Computed values

compound, space group, case, experimental value, functional, "calculated direct gap Eg,dir [eV]"
tetragonal Li2Bi2O2SSe, "P4mm, tetragonal", -, -, HSE06 hybrid DFT, 2.323
orthorhombic ordered In0.25Al0.75As0.25P0.75, "Amm2, orthorhombic", -, -, CAM-B3LYP, 4.546
HfNb2O7, Pa-3, -, -, DFT (PBEsol), 3.737
2H-SnS2, P-3m1, -, "smallest direct gap 2.88 eV (CdI2 type (C6), direct transition, optical absorption)", HSE06 hybrid DFT, 2.763
monoclinic RbTaSCl4, "C2, monoclinic", -, -, r2SCAN50, 6.381
hexagonal LiAuC2, "P-6m2, hexagonal", -, -, DFT (PBEsol), 1.412
trigonal LaYO3 (lanthanum yttrium oxide), "P-3m1, trigonal", at p = 2.5 GPa, -, revM06, 7.290
orthorhombic CaTl2Te4, "Cccm, orthorhombic", -, -, HSE03+SOC, 0.525
rhombohedral RbLaSSe, "R3m, rhombohedral", in the CsLaSSe lattice, -, r2SCAN meta-GGA, 3.057
tetragonal Rb2HfIBr5, "I4mm, tetragonal", sheared by +1.5% between the [110] and [001] axes, -, HSE06 hybrid DFT, 3.789
RbScGeCl6, P312, "-2.25% biaxial strain in the (10-10) plane, other dimensions held", -, GAM, 3.174
InGa5AlP7, R3m, -, -, r2SCAN meta-GGA, 1.629
ZrGeO4, I-4m2, on the lattice of ZrSnO4, -, HSE06 hybrid DFT, 4.022
alpha-silver aluminum oxide, -, -, -, vdW-DF, 3.131
orthorhombic BaCa2S3, "Immm, orthorhombic", -, -, DFT-LDA, 2.208
tetragonal ordered Ge0.75Si0.25, "P-4m2, tetragonal", at p = 2 GPa, -, HSE06 hybrid DFT, 1.235
Rb2Li2ThO4, C2/m, -, -, r2SCAN0, 5.310
rhombohedral Al2S3 (aluminium sulphide), "R-3, rhombohedral", -, Al2S3 (P61): band gap 4.1 eV, EV93, 2.703
tetragonal TlInTe2, I4/mcm, at 1.5 GPa, -, HSE06 hybrid DFT, 0.998
low-temperature orthorhombic sodium cyanide, "Pmmn, orthorhombic", -, -, HSE06 hybrid DFT, 7.087
trigonal CaMg2S3, "P-3m1, trigonal", -, -, r2SCAN meta-GGA, 3.956
monoclinic CaV2O6 (calcium metavanadate), "C2/m, monoclinic", "ε_[001] = +1%, uniaxial", -, TPSSh, 3.932
monoclinic Cu2SiS3, -, sheared by +3.6% between the [010] and [100] axes, unstrained Cu2SiS3 (Cc): band gap 2.56 eV (powder), PBEsol+D3(BJ), 1.189
tetragonal RbCuC2, "P4/mmm, tetragonal", -, -, r2SCAN meta-GGA, 2.050